Simulation summary

RhGaS in Pmn2₁, under uniaxial strain of +2% in the [010] direction, other dimensions fixed by GGA-PBEsol (remark: without LO-TO splitting) -> top optical phonon 397 cm⁻¹
Hf₃Ni₂Cu in P4/mmm by r²SCAN (remark: without LO-TO splitting) -> top optical phonon 160 cm⁻¹
Pb2BiNbO6 in P4/mmm by MACE-MPA-0 (machine-learned potential) (remark: without LO-TO splitting) -> top optical phonon 690 cm⁻¹
InAlO₂ in Cm by r²SCAN+rVV10 (remark: without LO-TO splitting) -> top optical phonon 881 cm⁻¹
Ga₂AlPAs₂ in Imm2 by r²SCAN (remark: without LO-TO splitting) -> top optical phonon 419 cm⁻¹
ZrAgAl in P6̄m2, -1.5% strain applied along the [0001] axis by GGA-PBEsol (remark: without LO-TO splitting) -> top optical phonon 309 cm⁻¹
ClF₅ in Cmc2₁ by HSE06+D3(BJ) (remark: without LO-TO splitting) -> top optical phonon 789 cm⁻¹
Ga₅As₄Sb in Cm by GFN1-xTB (tight binding) (remark: without LO-TO splitting) -> top optical phonon 226 cm⁻¹
Li₂TlI₃ in P4̄m2, external pressure of 2 GPa by r²SCAN (remark: without LO-TO splitting) -> top optical phonon 392 cm⁻¹
BaV₂PdO₈ in P3̄ by r²SCAN (remark: without LO-TO splitting) -> top optical phonon 944 cm⁻¹
Na₂SrPbCl₆ in R3, [112̄0]–[11̄00] shear strain: +3.38% by r²SCAN (remark: without LO-TO splitting) -> top optical phonon 221 cm⁻¹
AuCuF₆ in R3̄ by SG4 (remark: without LO-TO splitting) -> top optical phonon 549 cm⁻¹
SnPb₃Ge₄ in P3m1 by PET-MAD-S 1.6 (machine-learned potential) (remark: without LO-TO splitting) -> top optical phonon 245 cm⁻¹
Ba₄SnSiSe₈ in Pm by r²SCAN (remark: without LO-TO splitting) -> top optical phonon 422 cm⁻¹
Al2TaC3 in P-3m1 by HSE (remark: without LO-TO splitting) -> top optical phonon 707 cm⁻¹
Ca₂IrCuN₂ in Pmmm by r²SCAN (remark: without LO-TO splitting) -> top optical phonon 937 cm⁻¹
La4SiSeS2 in P2/m by PET-OMat-S (machine-learned potential) (remark: without LO-TO splitting) -> top optical phonon 270 cm⁻¹
GaPSSe₃ in P1, under biaxial strain of +1% in the (001) plane by r²SCAN (remark: without LO-TO splitting) -> top optical phonon 507 cm⁻¹
3R-MoS₂ in R3m, +3% strain applied along the [0001] axis by rev-vdW-DF2 (remark: without LO-TO splitting) -> top optical phonon 457 cm⁻¹ [experiment: unstrained MoS2 (P63/mmc): highest zone-centre phonon = 470 cm⁻¹ (300 K, infrared reflectivity)]
FrScSe₂ in R3̄m by HISS (remark: without LO-TO splitting) -> top optical phonon 280 cm⁻¹
RbO₂Cl in Cmcm by r²SCAN+D4 (remark: without LO-TO splitting) -> top optical phonon 826 cm⁻¹
C₂MgN₂S₂ in P2₁/c, constrained to the C₂HgN₂S₂ lattice by MACE-MPA-0+D3(BJ) (machine-learned potential) (remark: without LO-TO splitting) -> top optical phonon 2124 cm⁻¹
CaLaAgGa in F4̄3m, constrained to the CaLaCuGa lattice by PET-OMat-S (machine-learned potential) (remark: without LO-TO splitting) -> top optical phonon 180 cm⁻¹
Pb2ZrTiO6 in Cm, -4.5% biaxial strain in the (010) plane by MACE-MPA-0 (machine-learned potential) (remark: without LO-TO splitting) -> top optical phonon 804 cm⁻¹